DFT results

cubic zinc(II) sulfide
functional: DFT-PBE
calculated smallest valence-to-conduction band gap at the same k-point: 2.033 eV
expt.: band gap = 3.6 eV (sphalerite, at Γ)

SbB3N4 [Imm2]
functional: PBE+D3(BJ)
volume: 13.0 Å^3/atom

Co3 Ta1 [#221], on the lattice of TaRu3
functional: DFT-PBE
stiffness matrix element C12: 62.84 GPa
stiffness matrix element C44: 78.16 GPa
maximum local spin moment: 0.828 μB
Poisson's ratio (Hill): 0.240
polycrystalline longitudinal sound velocity: 3.837 km s⁻¹
polycrystalline transverse sound velocity: 2.244 km s⁻¹

hexagonal close-packed iridium
functional: TPSS
density of states within about 0.2 eV of the Fermi energy: 1.213 states/eV per atom
average band velocity magnitude at EF: 5.326 10⁵ m/s

Al1 B3 N4 [#44]
functional: PBE+D3
remark: doubtful
hole effective mass (harmonic mean over directions): 1.145 m_0

Co1 H3 Pb1 [#63]
functional: rVV10
lowest q = 0 optical phonon frequency ν_opt (minus sign if imaginary): -58.85 cm⁻¹

ordered Ta0.125Nb0.875N [#42], -3% uniaxial strain along [001], other dimensions held
functional: DFT-PBEsol
mean distance to the closest neighbouring atom: 2.183 angstrom
shortest bond length from Nb to its first coordination sphere: 2.180 angstrom
maximum first-shell bond length around niobium: 2.206 angstrom

Nb1 Pt1 Y1 Zn1 [#6], -0.5% biaxial strain in the (001) plane
functional: CHGNet 0.3.0 (machine-learned potential)
remark: doubtful: it relaxed to a cell whose proportions differ from the given one's by over 8%
volume: 19.7 Å^3/atom

In1 Sb1 Se3, 2D sheet, on the lattice of BiSbSe3
functional: RPBE
remark: doubtful
ionization potential (IP): 5.55 eV

cubic strontium fluoride [#225], +2% biaxial strain in the (110) plane
functional: DFT-PBEsol
strain energy: 4.105 meV/atom
mean in-plane stress (negative in compression): 2.348 GPa

Co1 Nb1 S4, 2D sheet, +1% uniaxial strain along a shortest lattice vector
functional: DFT-PBE
CBM depth below vacuum: 5.23 eV

ordered In0.5Ga0.5AlO3 [#146]
functional: DFT-PBE
calculated smallest valence-to-conduction band gap at the same k-point: 3.175 eV

Ag1 Al1 Rh1 Ru1 [#216]
functional: DFT-PBEsol
volume: 14.3 Å^3/atom

fluorite-type nickel disilicide, at 16 GPa
functional: DFT (LDA)
volume: 11.9 Å^3/atom
expt.: NiSi2 (Fm-3m) at ambient pressure: volume = 13.17 Å³/atom (diffraction)

C4 Pd1 Pt1 Rb4 [#164], +1.5% biaxial strain in the (0001) plane
functional: PBE0@PBE
calculated smallest valence-to-conduction band gap at the same k-point: 2.968 eV

Ge1 S3 Sc2 Te1 [#44]
functional: DFT (LDA)
lattice constant a: 5.332 angstrom
lattice parameter b: 5.379 angstrom
c lattice constant: 10.36 angstrom
ρ_calc: 4.318 g cm⁻³
mean distance to the closest neighbouring atom: 2.462 angstrom
shortest bond length from Te to its first coordination sphere: 2.716 angstrom